Simulation summary

Task: estimate the DFT (LDA) result for LiCaGaAs₂ (11-20) (P3m1) (4.2 Å slab).
Answer: electron affinity (EA) 3.22 eV

Q: What does DFT-HSE06 give for copper chromium disulfide (11-20) (R3m) (7.0 Å slab)?
A: The calculated energy gap is 0.89 eV.
Experiment gives CuCrS2 (R3m) a band gap of 0.83 eV (nanostructure, UV-vis-NIR absorption).

Q: What does DFT (LDA) give for hexagonal close-packed rhodium (0001) (10.8 Å slab)?
A: The vacuum work function is 5.50 eV.
When Rh (Fm-3m) is measured, the work function is 4.98 eV (thermionic).

Task: estimate the MACE-MPA-0 (machine-learned potential) result for TaSiC₂ (R3m) (remark: without LO-TO splitting).
Answer: ω_max(Γ) 645 1/cm

Q: What does DFT-PBEsol give for In on the Zn site (InZn) (site 3 of 3) in LaYPd₅Zn₅ (P3m1) (1-in-15 replacement)?
A: The average DOS within approximately ±0.4 eV of the Fermi level is 0.430 states/eV per atom.

Q: What does PBE+D3(BJ) give for an atomically thin sheet of Ti₂Sn₃S₁₀ (C2/m) (2 layers thick)?
A: The mean nearest-neighbour distance is 2.470 Å, the thickness t measured between outermost atomic centres is 8.826 Å and the mean interlayer d-spacing is 5.756 Å.

Q: What does DFT (LDA) give for vacancy-ordered double perovskite Rb2TeCl6 (Fm-3m) (remark: doubtful: it includes the strain energy of another functional's geometry)?
A: The formation enthalpy is -1.57 eV atom⁻¹.
As measured, Rb2TeCl6 (Fm-3m) has a formation enthalpy of -1237 kJ/mol (single crystal, 298 K).

Task: estimate the DFT-PBE result for the (001) surface of orthorhombic Bi2Se3 (Pnma) (17.1 Å film).
Answer: specific surface energy 0.21 J/m2

Task: estimate the PBE+D3(BJ) result for ZrPtSe₃Te (Cm).
Answer: lattice parameter a 13.85 Å, unit-cell parameter b 3.709 Å, c 6.239 Å, crystal density 7.478 g cm⁻³, mean nearest-neighbour distance 2.586 Å and β angle of the conventional unit cell 115.6 degrees

Q: What does DFT-PBEsol give for In₃PAsSb (010) (Cm) (4.4 Å slab)?
A: The IP is 5.08 eV.

Task: estimate the GFN1-xTB (tight binding) result for a neutral Ge vacancy (VGe) (site 3 of 5) in SnGe₇ (Amm2) (supercell of 32 atoms).
Answer: average DOS within approximately ±0.4 eV of the Fermi level 0.236 states/eV per atom

Q: What does DFT-r2SCAN give for YInAl2O6 (R3)?
A: The effective mass of electrons is 0.39 m_0.

Task: estimate the DFT (LDA) result for Ge on the Sb site (GeSb) in InAlAsSb (P3m1) (1-in-9 replacement).
Answer: energy of substitution 0.20 eV

Task: estimate the HSE06@PBE result for CaHfO₂F₂ (11-20) (R3m) (3.7 Å slab).
Answer: calculated energy gap 5.72 eV

Q: What does PW91 give for a neutral Ti vacancy (VTi) (8-fold site) in Ti₅Ge₃ (P6₃/mcm) (Ti-rich case, periodic cell with 32 atoms) (remark: doubtful: it includes the strain energy of another functional's geometry)?
A: The formation enthalpy is 1.95 eV.

Task: estimate the DFT-PBE result for a sheet of Pd2TeS3.
Answer: formation enthalpy -0.24 eV atom⁻¹